Computed values

[mBJ] Rb2AgCuTe2 (space group P-6m2): calculated band gap = 1.41 eV
[evGW0@PBEsol] tetragonal BeCd₃S₄ (beryllium cadmium sulfide) (space group I-42m, no. 121), on the lattice of BeCd3Se4: calculated band gap = 2.14 eV
[HISS] tetragonal intermetallic TaAu (space group P4/mmm, no. 123), on the lattice of TaPt: calculated band gap = 0.00 eV
[HSE06] hexagonal intermetallic MgYZn₄ (space group P6/mmm, no. 191): calculated band gap = 0.00 eV
[HSE06] Ba3Sc2Cu2O5S2 (space group I4/mmm): calculated band gap = 2.99 eV; vs expt.: band gap = 3.24 eV (powder, diffuse reflectance)
[evGW@r²SCAN] tetragonal MgTe (magnesium telluride) (space group P4₂/mnm, no. 136), at 0.5 GPa: calculated band gap = 4.46 eV; vs expt.: MgTe (phase not stated) at ambient pressure: band gap = 3.49 eV
[LDA] orthorhombic intermetallic Ti₄Co₃Cu (space group Pmmm, no. 47), +3% shear strain between [100] and [010]: calculated band gap = 0.00 eV
[PBEsol] rhombohedral CdGaSbS (space group R3m, no. 160), -2.4% biaxial strain in the (11-20) plane, other dimensions held (remark: doubtful: the gap is so narrow that the bands may be crossed or inverted): calculated band gap = 0.10 eV